DFT-LDA predicts that a (11-20)-oriented surface of ordered Hg0.6Zn0.4Se0.2Te0.8 (#160) (6.6-Å-thick slab) has a calculated Eg^dir of 1.208 eV.
PET-OMat-S (machine-learned potential) gives W2P3N (#8) an atomic volume of 14.7 A^3/atom.
DFT (PBEsol) gives a (111)-oriented surface of vacancy-ordered double perovskite Rb2TiCl6 (22.8-Å-thick slab) an electron affinity of 4.47 eV.
DFT-LDA gives a (100)-oriented surface of AuCu2Sn3 (#12) (10.9-Å-thick slab) a calculated electronic band gap of 0.00 eV.
MACE-MPA-0 (machine-learned potential) predicts that ordered ZrSn0.5Ge0.5O4 (#121) has a Voigt–Reuss–Hill shear modulus of 66.65 GPa, a Hill Young's modulus EH of 180.4 GPa, a C11 of 366.3 GPa, a C12 of 153.0 GPa, a C13 of 126.8 GPa and a C33 of 311.5 GPa.
MACE-MPA-0 (machine-learned potential) predicts that a (001)-oriented surface of BiS2 (#12) (13.2-Å-thick slab) has a specific surface energy of 0.12 J/m^2.
LAK predicts that Te at the As position (TeAs) in In2AlP2As (#156) (1 out of 4) has a calculated max. energy gap near EF of 1.486 eV and a calculated ε(lowest unoccupied) − ε(highest occupied) of 0.000 eV.
DFT-LDA gives a (100)-oriented surface of SrAg2Sn2 (#139) (9.2-Å-thick slab) a mean nearest-neighbour (NN) spacing of 2.826 angstrom, a separation of the film's two opposite outermost atomic planes of 7.717 angstrom and a smallest interatomic separation of 2.687 angstrom.
DFT (PBEsol) gives a (001)-oriented surface of hessite (Ag2Te) (3.8-Å-thick slab) (remark: doubtful) a vacuum work function of 3.76 eV.
DFT (PBE) predicts that the (001) surface of In (Im-3m) (11.2 Å film) (remark: doubtful: the k-mesh, or the interpolation on it, may be too coarse) has a density of electronic states g(E) within roughly 0.2 eV on either side of the Fermi level of 0.494 states/eV per atom.
PBE+D3(BJ) gives an ultrathin sheet of PAsO4 (#62) (3L) a calculated Eg^dir of 4.196 eV.
DFT (PBEsol) gives TcNi (#123) a crystal density of 10.72 g/cc, a mean nearest-neighbour (NN) spacing of 2.539 angstrom, an avg. distance from Tc to its 12 NNs of 2.580 angstrom and an avg. distance from Ni to its 12 NNs of 2.580 angstrom.
WC gives a (110)-oriented surface of ordered Sc0.5Al0.5N (#123) (6.4-Å-thick slab) (remark: doubtful: it includes the strain energy of another functional's geometry) a specific surface energy of 1.13 J/m^2.
PBE+D3 gives Sn2ZnO3 (#11) (remark: doubtful) a hole effective mass mh* harmonically averaged over directions of 1.115 mₑ.
DFT (PBE) gives a (100)-oriented surface of ordered In0.6Ga0.4Sb (#5) (15.1-Å-thick slab) an E_vac − E_VBM of 4.72 eV.
DFT (PBEsol) gives a (11-20)-oriented surface of ordered In0.8Al0.2P0.6As0.4 (#160) (8.3-Å-thick slab) a mean nearest-neighbour (NN) spacing of 2.492 angstrom, a separation of the film's two opposite outermost atomic planes of 7.142 angstrom and a smallest interatomic separation of 2.325 angstrom.
PBE+D3(BJ) gives ordered In0.5Ga0.5S0.5Se0.5 (#160) a CBM effective mass of 0.13 mₑ.
DFT (PBE) gives a (110)-oriented surface of rock-salt KCl (13.5-Å-thick slab) an electron affinity of 1.46 eV. When KCl (Fm-3m) is measured, the electron affinity is 0.38 eV (single crystal, additively coloured crystal with K colloids, 300-450 C, assuming metal work function 2.2 eV, electronic conductivity temperature dependence).
rev-vdW-DF2 predicts that an ultrathin sheet of ordered InCl0.5Br0.5 (#38) (3L) has a calculated Eg^dir of 1.499 eV.
DFT (r2SCAN) gives a neutral S monovacancy (VS) in wurtzite CdS (#186) (calculated in a cell of 36 atoms) a calculated max. energy gap near EF of 1.969 eV and a calculated ε(lowest unoccupied) − ε(highest occupied) of 1.969 eV. In experiments on undoped CdS (wurtzite, P63mc), the band gap is 2.42 eV (at Γ).
DFT (PBE) predicts that MnNiTi2O6 (#146) (remark: not the ground state; doubtful: it includes the strain energy of another functional's geometry) has an E_mix (ref. NiTiO3 and MnTiO3, both R-3) of -1.292 meV per atom.
PBE0@PBE gives a (110)-oriented surface of MgWO4 (#141) (9.5-Å-thick slab) an E_vac − E_VBM of 8.84 eV.
DFT (PBE) predicts that Sn at the Ti position (SnTi) in ordered Zr0.5Ti0.5N (#166) (1 out of 7) has a unit-cell edge length a of 3.170 angstrom, a cell length c of 15.40 angstrom, an average nearest-neighbor distance at the 6-coordinate dopant site of 2.213 angstrom and a per-atom volume change ΔV/V0 of 2.542 %.
DFT (PBEsol) predicts that the (001) surface of rock-salt MgS (Fm-3m) (15.5 Å film) has a specific surface energy of 0.50 J/m^2.
PET-MAD-S 1.6 (machine-learned potential) gives a (010)-oriented surface of CdBiS2Br (#12) (4.0-Å-thick slab) a specific surface energy of 0.24 J/m^2.
DFT (PBE) gives AlAg3 (Pm-3m) (remark: doubtful) a ΔE_mix vs. Fm-3m Ag and Fm-3m Al of -46.84 meV per atom.
HSEsol gives ordered Ti0.5Zr0.5SnS4 (#12) (remark: doubtful: it includes the strain energy of another functional's geometry) an E_mix (ref. TiSn3S8 and TiZr3S8, both R-3m) of 30.46 meV per atom.
r2SCAN+rVV10 predicts that Al at the Sn position (AlSn) (site 2 of 2) in ordered ZrSnS3.5Se0.5 (#156) (1 out of 6) has a calculated max. energy gap near EF of 0.758 eV and a calculated ε(lowest unoccupied) − ε(highest occupied) of 0.000 eV.
WC predicts that chalcopyrite CuGaSe2 has an atomic volume of 22.2 A^3/atom. Measurements on CuGaSe2 (I-42d) find a volume of 21.76 Å³/atom (293 K, diffraction).
PBE+D3(BJ) predicts that In at the Mo position (InMo) in ordered W0.5Mo0.5OS (#187) (at a (0001) biaxial strain of -1% (ordered structure's axes), site fraction 1/4) has a unit-cell edge length a of 2.939 angstrom, a cell length c of 11.20 angstrom, an average nearest-neighbor distance at the 6-coordinate dopant site of 2.195 angstrom and a per-atom volume change ΔV/V0 of -0.897 %.
DFT (PBE) predicts that WS2 (#194) has a CBM effective mass of 0.50 mₑ.
SevenNet-l3i5 (machine-learned potential) gives a neutral O monovacancy (VO) (next to 2 Ge and 1 Sn) in ordered Sn0.5Ge0.5O2 (#109) (pure-element reservoirs, 36-atom supercell) an energy of formation of 3.89 eV.